Calculated properties

GGA-PBEsol predicts that zinc-blende BP in F-43m (-3% biaxial strain in the (110) plane) has an energy relative to the unstrained cell of 31.14 meV/atom and a mean in-plane stress, positive in tension of -14.51 GPa.
GGA-PBEsol gives Ba2Zn in Amm2 a bulk modulus of 16 GPa.
HSE06 hybrid DFT gives PbBr2 in Fm-3m a computed band gap of 3.67 eV. Experimentally, PbBr2 (Pnma) has a band gap of 4.1 eV (8 K, two-photon excitation spectroscopy).
DFT-LDA predicts that ordered LiAlS0.5Se1.5 in C2 has a volume of 21.4 Å³ per atom.
r2SCAN meta-GGA gives ordered ZrTaAl0.75Ga0.25 in Amm2 a density of states within about 0.4 eV of the Fermi level of 0.772 states/eV per atom.
GGA-PBEsol gives Pt3Cu2 in R-3m (at 8 GPa) a volume of 13.3 Å³ per atom.
EAM (force field) gives Fe2Pd in Fd-3m a shear modulus (Hill average) of 76.39 GPa, a Young's modulus (Hill average) of 201.8 GPa, an elastic constant C11 of 274.5 GPa, an elastic constant C12 of 144.7 GPa, an elastic constant C44 of 85.17 GPa and a Poisson's ratio (Hill average) of 0.321.
DFT-LDA gives ordered Na1.75Li0.25O in Imm2 (remark: doubtful: it includes the strain energy of another functional's geometry) a formation energy of -1.49 eV per atom.